{"formula": "FeTa2O6", "sg": "P42/mnm", "case": "(100) surface, 9.6 Å film", "xc": "DFT-PBEsol", "work function [eV]": 5.25}
{"formula": "TaSe2 (tantalum diselenide)", "sg": "#194", "case": "two-dimensional crystal, 2-layer stack", "xc": "optB88-vdW", "work function [eV]": 5.56, "experiment": "TaSe2 (P63/mmc): work function = 5.5 eV (film, 4 layers, in-situ ultraviolet photoemission)"}